Compound; Space group; System; measured; Functional; Remark; Result
hexagonal close-packed palladium; -; neutral N interstitial defect (Nᵢ), relative to the pure elements, supercell of 36 atoms; -; DFT (PBEsol); -; formation energy E_f 0.8 eV
Ta₂AsP(010) surface; Imm2; film 10.1 angstroms in thickness; -; DFT-LDA; -; E_vac − E_F 4.9 eV
beta-indium(II) selenide; -; freestanding sheet, 1 ML; bulk InSe (P63/mmc): band gap 1.34 eV (12 K, photoluminescence); DFT-LDA; -; calculated bandgap energy 1.7 eV
Ga₃AlAs₂P₂; Cm; -; -; DFT (PBE); -; calculated bandgap energy 1.2 eV
Sr₂Pd₄As₂SbP; P4mm; neutral missing Sr atom (v(Sr)) (17-fold site), periodic cell with 30 atoms; -; DFT (PBE); -; DOS within ~0.4 eV of E_F 0.506 states/eV per atom
Pd₅Ni; P3̄m1; -; -; PET-OMat-S (machine-learned potential); -; "shear modulus (VRH average) 45.97 GPa; isotropic Young's modulus in the Voigt–Reuss–Hill (VRH) scheme 126.0 GPa; single-crystal elastic constant C11 240.5 GPa; single-crystal elastic constant C12 133.2 GPa; single-crystal elastic constant C13 111.8 GPa; single-crystal elastic constant C33 266.1 GPa"
rutile-type zirconium(IV) oxide(001) surface; -; film 8.1 angstroms in thickness; ZrO2 (monoclinic, P21/c): mean surface energy 1.9 J/m² (surface enthalpy, derived from experimental data); DFT (PBEsol); -; γ_surf 1.9 J/m²
Ga2AlAs3; P3m1; (11-20) surface, 6.0 Å film; -; DFT (PBEsol); -; valence band maximum below the vacuum level 5.2 eV
PtSn4; Ccce; (110) surface, 11.2 Å film; -; DFT (PBEsol); -; DOS within ~0.2 eV of E_F 0.450 states/eV per atom
InAl₂P₃; P3m1; Ge substitutional on Al (Ge(Al)) (site 2 of 2), 1 out of 8; -; DFT (PBE); doubtful: the moment doesn't fit the electron count, so bands are partly filled on this k-mesh; "total spin moment m_s of the cell 0.553 Bohr magnetons; highest spin moment of any atom 0.092 Bohr magnetons"
Na₃TaNb₂O₉; Amm2; -; -; MACE-MPA-0+D3(BJ) (machine-learned potential); -; volume per atom 13 A^3/atom
TaNbN₂(100) surface; Imm2; film 10.1 angstroms in thickness; -; DFT (PBEsol); -; "avg. NN distance r_NN 2.121 Å; slab thickness between the outermost nuclei 8.595 Å; shortest interatomic distance d_min 1.971 Å"
Sn₂GeSiO₈; C2; -; -; MACE-MPA-0 (machine-learned potential); -; K_0 17 GPa
SnSiO₄; Cmmm; In substitutional on Sn (In(Sn)), doped at 1 in 4, biaxially strained by +1% in the (001) plane (tetragonal {001}); -; DFT (PBEsol); -; "cell parameter a 6.338 Å; b lattice parameter 6.501 Å; lattice parameter c 2.948 Å; doped-site bond distance d_avg, averaged over the 6 nearest neighbours 2.101 Å; relative change in volume per atom 0.350 %"
TaSi₂C₃(112̄0) surface; P3m1; film 6.3 angstroms in thickness; -; DFT (PBEsol); -; valence band maximum below the vacuum level 4.4 eV
SnPtS3Se; Pm; sheet, 1 layer; -; PBE+D3(BJ); -; E_f -0.4 eV atom⁻¹
ScCu₂InO₄; P2/m; neutral In antisite on the Cu site (In(Cu)) (site 2 of 2), relative to the pure elements, supercell of 32 atoms; -; MACE-MPA-0 (machine-learned potential); -; formation energy E_f 0.2 eV
trinickel disulphide (Ni₃S₂); -; (101̄1) thin film, ~8 Å thick, outermost Ni replaced by V; -; r2SCAN meta-GGA; -; E_vac − E_F 3.8 eV
Pd₂AuSn₂; P3m1; Al substitutional on Sn (Al(Sn)) (6-fold site), 1 out of 12; -; PET-OMAD-S (machine-learned potential); -; substitution energy -0.6 eV
cobalt metal (Co); -; (111) thin film, ~8 Å thick, outermost Co replaced by Pt; -; DFT (PBEsol); -; "avg. NN distance r_NN 2.421 Å; distance between the outermost atomic planes 6.461 Å; first-neighbor distance from a substitutional site to the film's host atoms 2.673 Å"
hcp elemental lead(0001) surface; P6₃/mmc; film 8.7 angstroms in thickness; -; PW91; -; DOS within ~0.2 eV of E_F 0.858 states/eV per atom
wurtzite ZnS; P63mc; (11-20) surface, 3.8 Å film; bulk ZnS (2H, P63mc): band gap 3.91 eV (2 K, gap at Gamma); r2SCAN meta-GGA; -; calculated bandgap energy 3.6 eV
InN; F-43m; (110) surface, 10.7 Å film; -; DFT (PBE); -; valence band maximum below the vacuum level 5.2 eV
calcium dicarbide-I(110) surface; I4/mmm; film 16.2 angstroms in thickness; -; PBEsol+D3; -; electron affinity 3.6 eV
BiSbTe3; R-3m; sheet, 2 layers; -; r²SCAN+D3(BJ); -; calculated bandgap energy 0.7 eV
Nb₆BiSb; Pm3̄; neutral Bi antisite on the Nb site (Bi(Nb)), relative to the pure elements, supercell of 32 atoms; -; DFT (PBEsol); -; formation energy E_f 2.8 eV
WMoN₂(100) surface; Imm2; film 7.2 angstroms in thickness; -; DFT (PBEsol); -; E_vac − E_F 4.3 eV
YScInN₃; Imm2; -; -; DFT (PBE); -; K_0 167 GPa
wolframite-type scandium orthotantalate(001) surface; -; film 5.2 angstroms in thickness; -; MACE-MPA-0 (machine-learned potential); -; γ_surf 1.1 J/m²
manganese metatitanate (MnTiO₃); R3c; neutral Mn antisite on the Ti site (Mn(Ti)), periodic cell with 40 atoms; -; DFT (PBE); -; "average outward relaxation of the first-neighbor shell around the defect -0.037 Å; largest host-atom relaxation distance 0.056 Å"
1T-platinum ditelluride(101̄0) surface; -; film 7.0 angstroms in thickness; -; DFT-LDA; -; DOS within ~0.2 eV of E_F 0.190 states/eV per atom
cubic gallium mononitride(110) surface; -; film 14.6 angstroms in thickness; "GaN (P63mc): ionisation energy 7.5 eV (p-type; sum of electron affinity and band gap)"; DFT (PBE); -; valence band maximum below the vacuum level 5.8 eV